formula	symmetry	system	theory	remark	result	experiment
α-tungsten monoboride	-	P atom occupying a B lattice site (P_{B}), x_P = 6.25%	GGA-PBE	-	cell parameter a 3.174 Å; c-axis lattice parameter 17.03 Å; mean dopant–neighbour distance over the 2 closest atoms 2.123 Å; relative variation of the volume per atom 2.100 %	-
PbSiGe2	P-4m2	Bi atom occupying a Si lattice site (Bi_{Si}), 1 out of 8	GGA-PBEsol	-	cell parameter a 4.210 Å; c-axis lattice parameter 6.023 Å; mean dopant–neighbour distance over the 4 closest atoms 2.785 Å; relative variation of the volume per atom 3.190 %	-
SrCd2PSb	P3m1	-	GGA-PBEsol	-	cell parameter a 4.510 Å; c-axis lattice parameter 7.483 Å; volumetric mass density 5.861 g/cc; mean nearest-neighbor separation 2.814 Å; shortest interatomic distance d_min 2.716 Å	-
nickel(II) metaphosphate (NiP2O6)	P-31m	-	GGA-PBEsol	not the ground state	cell parameter a 4.484 Å; c-axis lattice parameter 4.358 Å; volumetric mass density 4.741 g/cc; mean nearest-neighbor separation 1.744 Å; shortest interatomic distance d_min 1.703 Å	-
ordered Cd0.5Zn0.5Se0.5Te0.5	R3m	-	GGA-PBE	-	cell parameter a 4.377 Å; c-axis lattice parameter 21.40 Å; volumetric mass density 5.392 g/cc; mean nearest-neighbor separation 2.581 Å; shortest interatomic distance d_min 2.479 Å	-
YAl2Si2	P-3m1	-	GGA-PBEsol	-	cell parameter a 4.176 Å; c-axis lattice parameter 6.494 Å; volumetric mass density 3.369 g/cc; mean nearest-neighbor separation 2.581 Å; shortest interatomic distance d_min 2.493 Å	a = 4.195, c = 6.581 Å (diffraction)
zinc-blende SiGe	F-43m	-	GGA-PBE	-	cell parameter a 5.598 Å; volumetric mass density 3.814 g/cc; mean nearest-neighbor separation 2.424 Å; average nearest-neighbor distance around Ge (CN = 4) 2.424 Å	-
sulvanite-type copper niobium sulfide	-	P atom occupying a S lattice site (P_{S}), x_P = 6.25%	GGA-PBEsol	-	cell parameter a 5.413 Å; mean dopant–neighbour distance over the 4 closest atoms 2.320 Å; relative variation of the volume per atom 0.017 %	-
PbBi4Te7	P-3m1	-	r2SCAN+D3(BJ)	-	cell parameter a 4.424 Å; c-axis lattice parameter 24.63 Å	a = 4.44 Å (GeSb4Te7 type, trigonal, cell with tripled c axis)
MnPtSb	F-43m	-	r²SCAN	-	cell parameter a 6.213 Å	a = 6.195 Å (diffraction)
SrCaAsBr	P4/mmm	-	GGA-PBEsol	-	cell parameter a 4.330 Å; c-axis lattice parameter 6.068 Å; volumetric mass density 4.124 g/cc; mean nearest-neighbor separation 3.034 Å; average nearest-neighbor distance around As (CN = 6) 3.052 Å	-
ZrNiSn	I-4m2	under -1% of biaxial strain in the (001) plane	GGA-PBEsol	-	cell parameter a 4.249 Å; c-axis lattice parameter 6.095 Å	-
Mg2ZnO3	Immm	H atom occupying an O lattice site (H_{O}) (site 1 of 2), 1 out of 15	GGA-PBEsol	-	cell parameter a 3.013 Å; b 4.256 Å; c-axis lattice parameter 9.062 Å; mean dopant–neighbour distance over the 6 closest atoms 2.210 Å; relative variation of the volume per atom 2.258 %	-
WPSb	Cmc21	-	GGA-PBEsol	-	cell parameter a 3.266 Å; b 12.07 Å; c-axis lattice parameter 5.474 Å; volumetric mass density 10.36 g/cc; mean nearest-neighbor separation 2.476 Å; shortest interatomic distance d_min 2.461 Å	-
SnGeSSe3	P3m1	Bi substituting for Sn, under -1.6% of biaxial strain in the (0001) plane, 1 in 4	PBE+D3(BJ)	-	cell parameter a 3.623 Å; c-axis lattice parameter 12.09 Å; mean dopant–neighbour distance over the 6 closest atoms 2.730 Å; relative variation of the volume per atom 0.683 %	-
PtNi3Si4	R3	Ge atom occupying a Si lattice site (Ge_{Si}) (next to 6 Ni, 1 Pt and 6 Si), x_Ge = 25%	LDA	-	cell parameter a 6.454 Å; c-axis lattice parameter 8.092 Å; mean dopant–neighbour distance over the 13 closest atoms 2.658 Å; relative variation of the volume per atom 2.817 %	-
ordered HfS1.5Se0.5	P3m1	-	PBE+D3(BJ)	-	cell parameter a 3.540 Å; c-axis lattice parameter 12.20 Å	-
CsMgCl3	P63/mmc	-	GGA-PBEsol	-	cell parameter a 7.188 Å; c-axis lattice parameter 6.142 Å; volumetric mass density 3.185 g/cc; mean nearest-neighbor separation 2.712 Å; average nearest-neighbor distance around Cs (CN = 12) 3.683 Å	a = 7.26, c = 6.18 Å (single crystal, single-crystal X-ray diffraction), density 3.09 g/cm³ (hexagonal, CsNiCl3 type, single crystal, X-ray density)
Pb2SSe	R-3m	under +1.5% of biaxial strain in the (0001) plane ({111} on the underlying cubic axes)	GGA-PBEsol	-	cell parameter a 4.308 Å; c-axis lattice parameter 20.43 Å	-
ordered W0.2Mo0.8C	Amm2	-	GGA-PBEsol	-	cell parameter a 2.810 Å; b 14.47 Å; c-axis lattice parameter 5.009 Å	-
Al3AsSb2	P3m1	-	GGA-PBEsol	-	cell parameter a 4.241 Å; c-axis lattice parameter 10.40 Å	-
WSiGe	Pmmn	Al atom occupying a Ge lattice site (Al_{Ge}), 1 out of 8	GGA-PBE	-	cell parameter a 3.279 Å; b 8.077 Å; c-axis lattice parameter 6.580 Å; mean dopant–neighbour distance over the 10 closest atoms 2.702 Å; relative variation of the volume per atom -0.168 %	-
zinc aluminum sulfide (ZnAl2S4)	I-4	-	r²SCAN	-	cell parameter a 5.305 Å; c-axis lattice parameter 10.35 Å	-
Ba2CuO2Te	P4/mmm	Fe atom occupying a Cu lattice site (Fe_{Cu}), 1 out of 4	GGA-PBE	-	cell parameter a 4.178 Å; c-axis lattice parameter 7.941 Å; mean dopant–neighbour distance over the 4 closest atoms 1.891 Å; relative variation of the volume per atom 0.600 %	-